First-principles data

Formula  Symmetry  Case  Theory  Remark  Result  lab value
tetragonal W2B (ditungsten boride)  I4/mcm  (312) face  r2SCAN  -  work function 4.57 eV  -
monoclinic HfZr5N6  C2/m  -  r2SCAN  -  logarithmic mean energy of the phonons that couple in r2SCAN 28.4 meV; London penetration depth without defects 35 nm; coherence length without defects in r2SCAN 53 nm; spread of the superconducting gap over the Fermi surface in r2SCAN 42 %; product of λ and the phonons' mean square energy in r2SCAN 1179 meV²  -
Re6OsPt  P-6m2  -  r2SCAN  -  energy of formation -0.14 eV per atom  -
NaLuMg6S8  Immm  -  r2SCAN  -  lattice thermal conductivity in its best direction at 300 K by the Boltzmann equation in r2SCAN 4.65 W/(m K)  -
rhombohedral Ti5Ga2C3  R-3m  (10-11) face  r2SCAN  -  surface energy 2.29 J/m²  -
orthorhombic Ni2B (dinickel boride)  Fddd  -  r2SCAN  -  shear modulus 107 GPa; Young's modulus 285 GPa  -
orthorhombic TlBF4 (thallium tetrafluoroborate)  Pnma  -  r2SCAN+rVV10  -  calculated band gap 5.97 eV  -
rhombohedral Sn2Ge3Te5  R3m  temperature: 300  Boltzmann equation in r2SCAN+rVV10  -  mean lattice thermal conductivity at 300 K by the Boltzmann equation in r2SCAN 1.62 W/(m K); lattice thermal conductivity in its worst direction at 300 K by the Boltzmann equation in r2SCAN 1.15 W/(m K); ratio of the best direction's lattice thermal conductivity to the worst's at 300 K by the Boltzmann equation in r2SCAN 1.62; mean width of the phonons, as a share of their frequency, at 300 K by the Boltzmann equation in r2SCAN 2.69 %; share of the lattice thermal conductivity that is tunnelling between modes at 300 K by the Boltzmann equation in r2SCAN 15.79 %  -
tetragonal Cu4Zn5Al  P4/m  -  r2SCAN, from the Fermi surface  -  mean plasma frequency 8.13 eV  -
orthorhombic Ba2Pd2Au  Cmce  -  r2SCAN  -  shear modulus 16 GPa; Young's modulus 44 GPa  -
trigonal CdZnTeS  P3m1  temperature: 300  r2SCAN  -  lattice thermal conductivity along c at 300 K by the Boltzmann equation in r2SCAN 9.04 W/(m K)  -
trigonal Cu3Ga3Al  P3m1  -  r2SCAN  -  volume 15.0 Å³ per atom  -
monoclinic GaVO4 (gallium vanadate)  C2/m  -  r2SCANh  -  static permittivity 32.2  -
monoclinic Sr4Dy2NiAl2O11  C2/m  -  r2SCAN  -  mean linear thermal expansion at 300 K in the full quasi-harmonic approximation by r2SCAN 11.3 10⁻⁶/K; share of the positive part of the expansion at 300 K that modes with a negative Grüneisen parameter cancel, by r2SCAN 0.00 %; lowest thermal expansion in any direction at 300 K by r2SCAN 9.0 10⁻⁶/K; highest thermal expansion in any direction at 300 K by r2SCAN 12.0 10⁻⁶/K  -
tetragonal CuAl4As3Te2  I-4m2  -  HSE06  -  calculated band gap 1.46 eV  -
rock-salt hafnium nitride  -  -  r2SCAN  -  resistivity at 300 K 15.6 μΩ cm  resistivity 33 μΩ cm (fcc)
cubic MgSn3  Pm-3m  -  r2SCAN  -  energy of formation 0.09 eV per atom  -
tetragonal Ac2SnO  P4/nmm  -  r2SCAN+rVV10  -  bulk modulus 64 GPa  -
monoclinic Ge5S18  P2  -  a fit to the RPA's screening (on r2SCAN's bands)  -  inverse range of the screening 1.21 Å⁻¹  -
CsSn2GeSb3  Pnma  -  HSE06  -  calculated band gap 0.62 eV  -
triclinic Be2Zn7As6  P-1  temperature: 300  Boltzmann equation in the hybrid HSE06  -  mean width of the phonons, as a share of their frequency, in HSE06 at 300 K 10.0 %  -
4H-gallium nitride  -  -  HSE06  -  calculated least direct gap 3.10 eV  GaN (wurtzite, P63mc): band gap 3.5 eV
orthorhombic Ga6GeAs4Se5  Imm2  wavelength: 580, thickness: 500, diameter: 5, bias: 0, gap: HSE06, bands: semilocal  a photodiode's simulation (drift-diffusion, with HSE06's gap and AMSET on r2SCAN's bands)  -  photodiode bandwidth 44.40 GHz; quantum efficiency at 580 nm 97 %; bandwidth-efficiency product 42.86 GHz; saturation current density 7969.0 A/cm²  -
monoclinic Cs4Pr2Se3S4  P2  -  r2SCAN  4f moments left out  net moment 0.00 μB per atom  -